First-principles data

Q: What does DFT (PBE) give for LiFeS2O8 [#12] (remark: doubtful: it includes the strain energy of another functional's geometry)?
A: The formation energy is -1.41 eV per atom.

Q: What does DFT-LDA give for Cs2SnPCl [P-6m2] (on the lattice of Cs2TiPCl)?
A: The theoretical band gap is 0.00 eV.

Q: What does DFT (PBEsol) give for NaCl-type ScC?
A: The volume is 12.5 Å³ per atom.

Q: What does revPBE give for Al3PAs2 [#156]?
A: The hole mass (harmonic mean over directions) is 0.275 m_e.

Task: estimate the SevenNet-0+D3(BJ) (machine-learned potential) result for CaInAs [#156].
Answer: volume 26.4 Å³ per atom

Task: estimate the HSE06@PBE result for cubic ZrO2.
Answer: theoretical band gap 5.42 eV
Experimentally, it has a band gap of 5.8 eV (cubic fluorite, indirect).

Q: What does DFT (PBEsol) give for AgZn2GaS4 [Pmn21]?
A: The hole mass (harmonic mean over directions) is 0.431 m_e.

Q: What does DFT-LDA give for BaGd [#221] (under biaxial strain of +1% in the (001) plane)?
A: The density is 6.328 g/cm³, the mean distance to the nearest neighbour is 3.690 Å, the shortest distance from Gd to its first shell of neighbours is 3.690 Å, the longest distance from Gd to its first shell of neighbours is 3.690 Å and the strain normal to the (001) plane is -1.904 %.

Q: What does rev-vdW-DF2 give for BiGaSe2Te [#156] (at 1.5 GPa)?
A: The volume is 26.1 Å³ per atom.

Q: What does r2SCAN meta-GGA give for rhodochrosite (MnCO3) (under biaxial strain of -1% in the (10-10) plane)?
A: The largest spin moment on one atom is 4.557 μB, the energy relative to the unstrained cell is 1.083 meV/atom and the mean in-plane stress, positive in tension is -1.843 GPa.
Experiment gives unstrained MnCO3 (calcite, R-3c) an ordered moment of 5 μB (for Mn).

Q: What does PBE+D3(BJ) give for Janus SnSSe [#156] ((0001) in-plane biaxial strain of +1%, no out-of-plane cell relaxation)?
A: The mean distance to the nearest neighbour is 2.655 Å, the shortest distance from Sn to its first shell of neighbours is 2.627 Å and the longest distance from Sn to its first shell of neighbours is 2.711 Å.

Q: What does GW (G0W0 from PBE) give for Rb2TaNbO6 [#225]?
A: The theoretical smallest direct gap is 2.552 eV.

Q: What does MACE-MPA-0 (machine-learned potential) give for Ag3Cu2PdSn2 [#160]?
A: The elastic constant C11 is 128.9 GPa, the elastic constant C12 is 84.00 GPa, the elastic constant C13 is 68.67 GPa, the elastic constant C33 is 139.2 GPa and the elastic constant C44 is 6.55 GPa.

Task: estimate the PET-OMat-S (machine-learned potential) result for CoNi2Fe [I-4m2].
Answer: bulk modulus 179 GPa

Q: What does PBE+D3(BJ) give for HfPd2Te4Se2 [#156] (under biaxial strain of +1.6% in the (0001) plane)?
A: The lattice constant a is 3.957 Å, the lattice constant c is 16.11 Å, the density is 8.057 g/cm³, the mean distance to the nearest neighbour is 2.702 Å, the shortest distance from Hf to its first shell of neighbours is 2.879 Å and the longest distance from Hf to its first shell of neighbours is 2.890 Å.

Q: What does PET-OMat-S (machine-learned potential) give for TaWRu2 [#47] (at 5 GPa)?
A: The volume is 15.2 Å³ per atom.

Q: What does DFT (PBE) give for an ultrathin sheet of SnS2?
A: The lowest optical phonon at the zone centre (negative if imaginary) is 186.0 cm⁻¹.

Task: estimate the PBE+U result for Na2FeAlF7 [Imma].
Answer: net magnetic moment 0.00 μB per atom
In the lab, Na2FeAlF7 (Imma) shows a saturation moment per atom of 0.0291 μB (spontaneous moment, extrapolated to 0 K, magnetisation).

Task: estimate the DFT (PBE) result for Co2Pt2GeSi3 [#6].
Answer: volume 13.9 Å³ per atom

Q: What does DFT (PBEsol) give for an ultrathin sheet of InGaSe2 (ε_biax = -0.75% in plane)?
A: The hole mass (harmonic mean over directions) is 3.853 m_e.

Task: estimate the DFT (PBE) result for WMoCo3Ru3 [#187] (at 5 GPa).
Answer: theoretical band gap 0.00 eV

Q: What does DFT (PBEsol) give for Mg3CdZn2O6 [#8] (under biaxial strain of +1% in the (001) plane)?
A: The mean electron effective mass is 0.24 electron masses.

Q: What does DFT-LDA give for SiGe [#40] (remark: without LO-TO splitting)?
A: The highest zone-center phonon frequency is 482 cm⁻¹.
When Si0.5Ge0.5 (diamond-type random alloy, Fd-3m) is measured, the highest zone-centre phonon is 490 cm⁻¹ (film, 300 K, Raman scattering).

Task: estimate the TPSS result for CuInSnO4 [#26] (remark: doubtful: it includes the strain energy of another functional's geometry).
Answer: formation energy -1.22 eV per atom

Q: What does HSE06@PBE give for Ga2PAs [Cm]?
A: The theoretical smallest direct gap is 1.592 eV.
As measured, GaP0.5As0.5 (alloy, F-43m) has a smallest direct gap of 2.04 eV (polycrystal, 1e+17 carriers per cm³, 300 K, electroreflectance).

Q: What does revPBE+D3 give for BaAl2B2O7 [#155] (under biaxial strain of +1.5% in the (0001) plane) (remark: doubtful)?
A: The hole mass (harmonic mean over directions) is 4.517 m_e.

Q: What does LDA (VWN) give for NbWCo6 [#187] (under biaxial strain of +2.4% in the (0001) plane)?
A: The density of states within about 0.2 eV of the Fermi level is 0.988 states/eV per atom.

Q: What does DFT (PBEsol) give for Ba2FeNbO6 [#123] (under biaxial strain of +3% in the (001) plane) (remark: not the ground state)?
A: The density of states within about 0.2 eV of the Fermi level is 0.276 states/eV per atom, the spin polarisation near the Fermi level is -30.78 %, the largest spin moment on one atom is 3.400 μB, the energy relative to the unstrained cell is 19.19 meV/atom and the mean in-plane stress, positive in tension is 7.829 GPa.

Q: What does HSE06 hybrid DFT give for Ti3YN [Pm-3m]?
A: The theoretical band gap is 0.00 eV.

Q: What does DFT (PBEsol) give for PtPdSi2 [#31] (under biaxial strain of +2.4% in the (100) plane)?
A: The density of states within about 0.2 eV of the Fermi level is 0.256 states/eV per atom, the energy relative to the unstrained cell is 10.38 meV/atom and the mean in-plane stress, positive in tension is 4.497 GPa.

Q: What does DFT (PBE) give for PbZn3Se2Te2 [Cm] (-1.2% biaxial strain in the (010) plane)?
A: The theoretical smallest direct gap is 1.280 eV.

Q: What does PET-OMat-S (machine-learned potential) give for GaTlSe2 [R-3m]?
A: The lowest optical phonon at the zone centre (negative if imaginary) is 40.40 cm⁻¹.